First-principles data

Formula  Symmetry  System  expt.  Theory  Remark  Result
cubic CaF2  -  -  electronic permittivity 2.05 (fluorite, 300 K, FT-IR reflectivity and transmittance with Lorentz fit), refractive index 1.434 (fluorspar, at 589 nm); CaF2 (Fm-3m): size of the birefringence 0.0025 (evaporated film, from columnar microstructure, optic axis normal to film)  r2SCAN+D3(BJ)-ATM  -  ε∞ (isotropic average) 2.197; isotropically averaged refractive index n(λ → ∞) 1.482; optical anisotropy Δn (ne − no) 0.000
RbScTe2  P6_3/mmc, no. 194  +1.6% (0001) biaxial strain, out-of-plane dimension fixed  -  r2SCAN  -  strain energy per atom 4.130 meV/atom; mean biaxial stress (tension positive) 1.167 GPa
RhPdAs  F-43m, no. 216  -  -  r2SCAN  -  average volume per atom 16.0 Å3/atom
L21 Fe2MnGa  Fm-3m, no. 225  -  -  PBEsol  not the ground state  magnetization M 0.51 μB per atom
Co2AlGe  P4/mmm, no. 123  at the lattice parameters of Co2AlSi  -  HSE12s  -  softest optical mode frequency at q = 0 (negative if unstable) 199.4 cm-1
SrAg2Ga  R-3m, no. 166  -  -  HSE06  -  aggregate shear-wave velocity VS 1.845 km/s; elastic Debye temperature θD 209.2 K
V6CuNi  Pm-3, no. 200  -  -  PET-OMat-S (machine-learned potential)  without LO-TO splitting  maximum zone-center phonon frequency (no LO-TO splitting) 334 cm-1
Sc3Zn2Ga  P-3m1, no. 164  (0001) plane strained biaxially by +0.8%  -  BLYP  -  calculated electronic band gap 0.00 eV